Computed values

## Sr2TiSnO6 in Fm-3m
DFT (r2SCAN) results
calculated band gap: 3.6 eV

## CoNiSi4 in P4/mmm, tetragonal
DFT-PBEsol results
atomic volume: 13 Å3/atom

## HfW in Cmmm, (100) surface, 10.0 Å film
DFT-PBE results
E_surf: 2.3 J m-2

## Zr2Se3Te in Cm, monoclinic, two-dimensional (2D) nanosheet, 1 layer
DFT (LDA) results
vacuum work function: 5.2 eV

## ZnTe(110) in F-43m, cubic, 8.7 Å film
bond-order (force field) results
E_surf: 0.7 J m-2
observed: surface energy = 0.56 J/m² ((110) face, fracture energy, fracture experiments)

## MgMn6Sn6 in P6/mmm
PET-OMat-S (machine-learned potential) results
atomic volume: 18 Å3/atom

## anatase HfO2
SevenNet-0 (machine-learned potential) results
atomic volume: 14 Å3/atom
observed: HfO2 (P21/c): volume = 11.53 Å³/atom (diffraction)

## CdZn2Te3 in P3m1, trigonal
DFT-PBE results
atomic volume: 32 Å3/atom